AgAlSnSe4 (I-4, no. 82)
functional: r2SCAN+rVV10
density: 5.06 g/cm³
energy above competing phases: 14 meV/atom
cohesive energy: 3.61 eV/atom

Mg3Hg (P63/mmc, no. 194)
functional: r2SCAN+rVV10
net magnetic moment: 0.0 μB/atom

RbHgBr3 (R-3c, no. 167)
functional: r2SCAN+rVV10
net magnetic moment: 0.0 μB/atom

zinc-blende ZnSe (F-43m)
functional: r2SCAN, quasi-harmonic to first order
mean linear thermal expansion at 300 K by r2SCAN: 7.9 10⁻⁶/K
mean linear thermal expansion from 300 to 1000 K by r2SCAN: 8.4 10⁻⁶/K
mean Grüneisen parameter at 300 K by r2SCAN: 0.88
thermal pressure coefficient at 300 K by r2SCAN: 1.52 MPa/K
expt.: linear thermal expansion coefficient = 7.6 10⁻⁶/K (300 K), Grüneisen parameter = 0 (zincblende, low-temperature limit, from thermal expansion)

LaSb3 (Pm-3m, no. 221)
functional: PBEsol with the coupling to phonons
Sommerfeld coefficient γ: 11.07 mJ/(mol K²)

HfBH (R-3m, no. 166)
functional: PBEsol
net magnetic moment: 0.0 μB/atom

NdYSbTe3 (Pmm2)
functional: r2SCAN+rVV10
difference between the highest and the lowest plasma frequency: 5.44 eV

dipotassium telluride (Fm-3m, no. 225)
functional: HSE06
calculated band gap: 2.9 eV

Na2ReP2 (Ibam, no. 72)
functional: r2SCAN+rVV10
volume: 22 Å³/atom

BaMgSnS4 (I-4, no. 82)
functional: r2SCAN
hole mass in the heaviest direction: 2.49 mₑ
holes' distance to the next band at their edge: 0.28 eV
least vertical distance from the electrons' band to the next, near its edge: 1.12 eV
holes' least distance to the next band, among the states near their edge: 0.19 eV

lutetium orthoarsenate (I41/amd, no. 141)
functional: r2SCAN, of the electrons alone, at long wavelengths
refractive index: 1.850
birefringence: 0.120

spinel MgRh2O4
functional: r2SCAN
density: 6.26 g/cm³
energy above competing phases: -8 meV/atom
cohesive energy: 4.92 eV/atom

Na2TiS3 (C2/m, no. 12)
functional: r2SCAN+rVV10
remark: without LO-TO splitting
highest zone-center phonon frequency: 343 cm-1

Na5SnTe (P63/mmc, no. 194)
functional: r2SCAN
density: 2.69 g/cm³
energy above competing phases: 58 meV/atom
cohesive energy: 2.11 eV/atom
states at Fermi level: 0.35 per eV per atom

Ba2Sr2Ti3GeO12 (Pn-3m, no. 224)
functional: PBEsol
volume: 12 Å³/atom

Zr2TiMoGe2 (Immm, no. 71)
functional: linear response in PBEsol
electron-phonon coupling λ: 0.30

lunar caustic (R3c, no. 161)
functional: G0W0 from r2SCAN (with r2SCAN's spin-orbit coupling added)
calculated least direct gap by G0W0 with spin-orbit coupling: 4.58 eV
calculated excess of the least direct gap over the band gap by G0W0 with spin-orbit coupling: 0.24 eV

LiBH4 (P213)
functional: r2SCAN, of the electrons alone, at long wavelengths
refractive index: 1.597
birefringence: 0.000

CaZn(SeCN)4 (P1, no. 1)
functional: r2SCAN
formation energy: -0.1 eV/atom

MoRu2B2 (Cmmm, no. 65)
functional: r2SCAN
formation energy: -0.1 eV/atom

hexagonal lanthanum oxysulphide
functional: r2SCAN
remark: without LO-TO splitting
highest zone-center phonon frequency: 408 cm-1

Y2ScSi2 (P4/mbm, no. 127)
functional: r2SCAN, from the optical spectrum
plasma energy of the free electrons: 2.44 eV

CsPb2Nb3O10 (Pmc21, no. 26)
functional: G0W0 from r2SCAN
calculated excess of the least direct gap over the band gap by G0W0, before the exciton: 0.51 eV

LiAg (I41/amd, no. 141)
functional: optB86b-vdW
volume: 16 Å³/atom
expt.: LiAg (Pm-3m): volume = 15.90 Å³/atom (diffraction)

Al2Ge2Te5 (P-3m1)
functional: r2SCAN+rVV10
mean electron effective mass: 0.28 m_e

GaSbO4 (Cmmm)
functional: r2SCAN+rVV10
density: 6.62 g/cm³
energy above competing phases: -102 meV/atom
cohesive energy: 4.74 eV/atom
expt.: GaSbO4 (tetragonal, P42/mnm): density = 6.57 g/cm³

KTa3S6 (R-3, no. 148)
functional: r2SCAN+rVV10, from the optical spectrum
plasma energy of the free electrons: 3.88 eV

AsTeI (C2/m, no. 12)
functional: r2SCAN+D4
density: 5.62 g/cm³
energy above competing phases: -28 meV/atom

Sr2AlVO6 (Fm-3m, no. 225)
functional: r2SCAN
electronic permittivity by r2SCAN: 5.55

SrPtPb (Pnma, no. 62)
functional: linear response in r2SCAN
electron-phonon coupling λ in r2SCAN: 0.39

LiScMg2Sn2 (P-4m2, no. 115)
functional: r2SCAN
density: 3.67 g/cm³
energy above competing phases: 74 meV/atom
cohesive energy: 2.97 eV/atom

NaNbTe2 (P63/mmc, no. 194)
functional: r2SCAN
formation energy: -0.8 eV/atom